{"compound": "BN", "space_group": "F-43m", "system": "-1.5% uniaxial strain along [111]", "method": "PBE+D4", "mean atomic volume [Å3/atom]": 5.8, "measured": "unstrained BN (F-43m): volume 5.91 Å³/atom (diffraction)"}
{"compound": "cubic PbTiO3", "space_group": "Pm-3m", "method": "TPSS", "mean atomic volume [Å3/atom]": 12.3, "measured": "PbTiO3 (P4mm): volume 12.68 Å³/atom (298 K, diffraction)"}
{"compound": "hexagonal ordered Ge0.75Sn0.25", "space_group": "P-6m2, no. 187", "method": "GFN1-xTB (tight binding)", "mean atomic volume [Å3/atom]": 26.3}
{"compound": "tetragonal MgAg2SiO4", "space_group": "I-4, no. 82", "method": "MS2", "effective mass of electrons [mₑ]": 0.35}